formula, space group, system, functional, remark, result, measured
SnSe3, P21/m, -, r²SCAN+rVV10, -, degree of elongation of the equilibrium particle shape 1.32; flatness of the Wulff construction 1.091; largest {hkl} Wulff area fraction 23 %; average surface energy of the equilibrium crystal shape 0.27 J/m^2; formation energy at a particle size of 5 nm -0.119 eV/atom; equilibrium crystal shape (ECS) sphericity Ψ 0.91, -
Be8Si8Sb15N, C2, -, HSEsol, -, enthalpy of formation 0.0 eV/atom, -
CdSnAsP, Cc, -, r²SCAN+rVV10, -, theoretical band-gap energy 0.4 eV, -
Sr8Cu15InO16, C2/m, -, HSE06, -, theoretical band-gap energy 1.9 eV, -
CePtCuGe2, P4/nmm, -, r²SCAN+rVV10, the magnetic order is undecided, net spin moment 0.0 μB per atom, -
RuIr3, I4/mmm, -, r²SCAN, -, B0 370 GPa, "Ir0.75Ru0.25 (alloy, Fm-3m): bulk modulus 332 GPa (X-ray diffraction in a diamond anvil cell)"
Ti4VSi3, P-31m, (10-12) surface plane, r²SCAN, -, work function φ 4.2 eV, -
Sc3Bi2Te, C2/m, (131) surface, r²SCAN+rVV10, -, work function φ 3.7 eV, -
Ti2PdCu2, P4/nmm, (110) surface plane, "BEEF-vdW, on RPBE's structures", -, CO adsorption energy (BEEF-vdW) -2.54 eV, -
Ti8C7, Fm-3m, -, r²SCAN, -, shear modulus 177 GPa; Young modulus 426 GPa, -
Cu2Mn3O8, C2/m, -, HSE06, -, theoretical direct gap Eg^dir 2.76 eV; density 5.34 g/cc; energy relative to competing phases -8 meV/atom, "density 5.23 g/cm³ (monoclinic, single crystal, directly measured density, not X-ray)"
Zr2PI2, P-3m1, -, r²SCAN+D4, -, B0 35 GPa, -
Nd2CoGe2, C2/m, -, PBEsol, 4f levels left out, theoretical band-gap energy 0.0 eV, -
Sc2Zr4N3, P42/mnm, -, HSE06, -, theoretical band-gap energy 0.0 eV, -
Mo2GaC MAX phase, P63/mmc, "(10-10) surface, slab: large", RPBE, -, ΔE_N (RPBE) -0.34 eV; ΔE_O (RPBE) -0.56 eV; DFT-RPBE ΔΔE_ads(N − O) 0.216 eV, -
Au3TaTe4, P-43m, "neutral vacant gold site, Au-rich limit", r²SCAN+rVV10, -, energy of formation 0.3 eV, -
Hf23VN12, Pmm2, no spin, r²SCAN, -, theoretical band-gap energy 0.0 eV, -
Ta4Nb3, R-3m, (10-17) surface plane, r²SCAN, -, work function φ 4.7 eV, -
Hf2NiAl8, P4/mmm, -, r²SCAN, -, shear modulus 72 GPa; Young modulus 180 GPa, -
InTe5, Cm, aluminum in an interstitial position, r²SCAN+rVV10, -, binding energy of an extra aluminum atom to the host lattice 1.08 eV; intercalation voltage for one added Al atom 0.36 V; change in cell volume induced by one extra aluminum atom 58.2 Å3; net cell magnetic moment change ΔM for one added Al atom 0.00 μ_B, -
PdGeSb, P21/c, -, r²SCAN, -, B0 101 GPa, -
Ag2CdSnSe2S2, C2, antimony atom occupying a tin lattice site, "the study of a defect (r²SCAN+rVV10, against HSE06's band edges)", -, defect formation enthalpy at mid-gap EF under the growth conditions most favourable to the defect 0.65 eV, -
CuScW2O8, P2/c, -, r²SCAN, -, cell volume per atom 11 A^3/atom, -
ZrSnSe3, Pnma, -, HSE06+D3, -, theoretical band-gap energy 1.0 eV, "band gap 1.07 eV (orthorhombic needle-like phase, powder, diffuse reflectance)"
NaNdTi2O6, Pmc21, -, r²SCAN, -, enthalpy of formation -3.3 eV/atom, -
Hf5NiSn3, P63/mcm, "(10-10) surface plane, non-spin-polarized", LDA, -, work function φ 4.5 eV, -
Sr3As4, Fdd2, -, r²SCAN+rVV10, -, theoretical direct gap Eg^dir 1.08 eV, -
NiPt3Si4, P21/m, interstitial H, LDA, -, binding energy of an extra hydrogen atom to the host lattice -0.93 eV; change in cell volume induced by one extra hydrogen atom 3.9 Å3; net cell magnetic moment change ΔM for one added H atom 0.00 μ_B, -
La4C, Pm-3m, non-spin-polarized, r²SCAN, -, cell volume per atom 31 A^3/atom, -
Ca5Rh2, C2/c, -, r²SCAN, -, B0 37 GPa, -
Lu2Co2O7, Fd-3m, -, r²SCAN, -, B0 221 GPa, -
Co3Ga2, P4/mmm, -, r²SCAN, -, enthalpy of formation -0.1 eV/atom, -